Crystal	Symmetry	System	experiment	Functional	Mean atomic volume [Å³/atom]
WS$_2$	P6$_3$/mmc	under biaxial strain of +4.5% in the (0001) plane	unstrained WS2 (P63/mmc): volume = 17.68 Å³/atom (diffraction)	PBE+D3(BJ)	18.8
HfPtSi	F-43m	under biaxial strain of -1% in the (110) plane	unstrained HfPtSi (Pnma): volume = 15.91 Å³/atom (diffraction)	MS2	18.2